First-principles data

Q: What does PBE give for WC-type ZrTe (+0.75% isotropic strain within the (0001) plane) (remark: without LO-TO splitting)?
A: The ω$_{max}$(Γ) is 199 cm^-1.

Task: estimate the HSE06@PBE result for monoclinic ZrO$_2$ (space group P2$_1$/c, #14).
Answer: calculated bandgap 5.58 eV
Experimentally, it has a band gap of 5.5 eV.

Q: What does r²SCAN give for the strontium titanium niobium oxide Sr$_2$TiNbO$_6$ (space group I4/m, #87) (+1% uniaxial deformation along [100])?
A: The c-axis length is 7.957 Å, the density is 5.422 g/cm3, the average nearest-neighbor distance ⟨d$_{NN}$⟩ is 2.129 Å, the shortest Sr–neighbor distance in the first coordination shell is 2.703 Å, the distance from Sr to its farthest first-shell neighbor is 2.931 Å and the mean transverse normal strain is -0.252 %.

Q: What does GW (G₀W₀@PBE) give for Rb$_2$Mg$_2$SbBi (space group P4mm, #99)?
A: The calculated bandgap is 0.97 eV.